Simulation summary

Calculations on Al$_{2}$In$_{3}$N$_{6}$Sc in P3m1 (under uniaxial strain of +3% in the [0001] direction) with DFT (PBEsol) yield a calculated direct gap E$_{g}$,dir of 0.585 eV.

Calculations on AsB3O6 in C2 (+3% uniaxial strain along [001]) with HSE06@PBE yield a calculated direct gap E$_{g}$,dir of 6.247 eV.

Calculations on CdHgS$_{8}$Zn$_{6}$ in P3m1 with PBE0@PBE yield a calculated direct gap E$_{g}$,dir of 2.554 eV.

Calculations on Al$_{2}$As$_{6}$Ga$_{3}$In in Cm with HSE06@PBE yield a calculated direct gap E$_{g}$,dir of 1.244 eV.

Calculations on AgO in I41/a with DFT (PBEsol) (remark: doubtful: the gap is so narrow that the bands may be crossed or inverted) yield a calculated direct gap E$_{g}$,dir of 0.371 eV.

With rSCAN, we obtain for calcite-type nitrate of soda ((0001)-plane biaxial strain: +1.5%, cell clamped out of plane) a calculated direct gap E$_{g}$,dir of 3.758 eV.

When BaSrTi2O6 (alloy, Pm-3m) is measured, the smallest direct gap is 3.96 eV (film, optical transmittance). Calculations on BST 50/50 in P4mm (under uniaxial strain of -0.8% in the [110] direction) with DFT (PBEsol) yield a calculated direct gap E$_{g}$,dir of 2.207 eV.

As measured, unstrained SiO2 (P42/mnm) has an optical gap of 8.75 eV (single crystal, 290 K, optical absorption threshold). Calculations on alpha-quartz silicon(IV) oxide in P3$_{2}$21 ((0001)-plane biaxial strain: +1.6%, cell clamped out of plane) with DFT-LDA yield a calculated direct gap E$_{g}$,dir of 6.150 eV.

In the lab, SnSe2 (CdI2 type, P-3m1) at ambient pressure shows a smallest direct gap of 1.97 eV (single crystal, 77 K, allowed direct transitions, optical absorption edge). With r2SCAN+D3(BJ), we obtain for 1T-stannic selenide (3 GPa) a calculated direct gap E$_{g}$,dir of 1.367 eV.

With r2SCAN meta-GGA, we obtain for Cd$_{3}$S$_{2}$Se in P$\bar{3}$m1 ((10$\bar{1}$0)-plane biaxial strain: +1.5%, cell clamped out of plane) a calculated direct gap E$_{g}$,dir of 0.898 eV.

With GW (G0W0 from PBE), we obtain for ordered Ga$_{0.5}$Al$_{0.5}$Sb in R3m (0.5 GPa) a calculated direct gap E$_{g}$,dir of 0.732 eV.

Experimentally, AlGaO3 (alloy, R-3c) has a band gap of 6.45 eV (film, XPS energy-loss onset). Calculations on AlGaO$_{3}$ in R3c with HSE06@PBE yield a calculated direct gap E$_{g}$,dir of 5.758 eV.